## orthorhombic Ti3Ni4Ge2Sn2 (space group Immm)
r2SCAN results
energy of formation: -0.38 eV per atom

## monoclinic ordered Zn0.5Mg0.25Cd0.25S0.75Se0.25 (space group Pm)
HSE06 results
energy of formation: -1.01 eV per atom

## MoSi2-type Au2Al (space group I4/mmm)
vdW-DF-cx results
remark: doubtful: it includes the strain energy of another functional's geometry
energy of formation: -0.34 eV per atom
measured: Au2Al (phase not stated): formation enthalpy -25 kcal/mol (298 K)

## Pu2O3 (space group P-3m1)
vdW-DF2 results
remark: doubtful: it includes the strain energy of another functional's geometry
energy of formation: -3.36 eV per atom
measured: formation enthalpy -1656 kJ/mol, or -3.433 eV/atom (β (A), La2O3 type hexagonal)

## orthorhombic Ni3CuAl2 (space group Cmmm)
LDA results
remark: doubtful: it includes the strain energy of another functional's geometry
energy of formation: -0.47 eV per atom

## monoclinic MnFe2PtNi2 (space group Pm)
PBEsol results
energy of formation: -0.05 eV per atom

## monoclinic Sc6GeTe5 (space group C2/m)
r2SCAN results
energy of formation: -1.31 eV per atom

## PtZn7 (space group Fm-3m)
r2SCAN+SOC results
energy of formation: -0.16 eV per atom

## tetragonal Ti5InBi2 (space group I4/mcm)
HSE06 results
remark: doubtful: it includes the strain energy of another functional's geometry
energy of formation: -0.22 eV per atom

## Mn2FeAs (space group F-43m)
r2SCAN results
remark: doubtful: it includes the strain energy of another functional's geometry
energy of formation: 0.06 eV per atom

## cubic Pd13Te3 (space group Fd-3m)
BEEF-vdW results
remark: doubtful: it includes the strain energy of another functional's geometry
energy of formation: -0.21 eV per atom

## monoclinic ordered Mo0.75W0.25Pt2 (space group C2/m)
r2SCAN results
energy of formation: -0.38 eV per atom

## rhombohedral Sr3Ta2O8 (space group R-3m)
PBEsol results
energy of formation: -3.02 eV per atom

## monoclinic Sr3Au2Sn4 (space group C2/m)
r2SCAN results
energy of formation: -0.70 eV per atom

## monoclinic Ta2W2MoS10 (space group Cm), freestanding sheet, 1 layer
r2SCAN+SOC results
remark: doubtful: it includes the strain energy of another functional's geometry
energy of formation: -1.04 eV per atom

## monoclinic ordered In0.25Al0.75P0.5Sb0.5 (space group C2)
PET-OMAD-S (machine-learned potential) results
energy of formation: -0.27 eV per atom

## orthorhombic AuGa (space group Pnma)
r2SCAN+SOC results
remark: doubtful: it includes the strain energy of another functional's geometry
energy of formation: -0.24 eV per atom

## HfTi3Ta4Cr4 (space group P2/m)
SevenNet-0 (machine-learned potential) results
energy of formation: 0.01 eV per atom

## rhombohedral PtPd3Bi8 (space group R-3)
MS-PBEl results
remark: doubtful: it includes the strain energy of another functional's geometry
energy of formation: -0.24 eV per atom

## tetragonal Y2CoAl4Ge2 (space group I4/mmm)
HSE06 results
remark: doubtful: it includes the strain energy of another functional's geometry
energy of formation: -0.68 eV per atom

## monoclinic Cu4CoSn2S7 (space group C2)
PBEsol results
remark: not the ground state
energy of formation: -0.36 eV per atom

## Bi4P4TeS3 (space group Pm)
HSE06 results
remark: doubtful: it includes the strain energy of another functional's geometry
energy of formation: 0.02 eV per atom

## rhombohedral potassium tantalate (KTaO3) (space group R-3)
TM results
remark: doubtful: it includes the strain energy of another functional's geometry
energy of formation: -2.68 eV per atom
measured: KTaO3 (perovskite, Pm-3m): formation enthalpy -1408 kJ/mol (powder, calorimetry)

## Ag4Au4Ga2Sb (space group C2/m)
LDA results
energy of formation: -0.06 eV per atom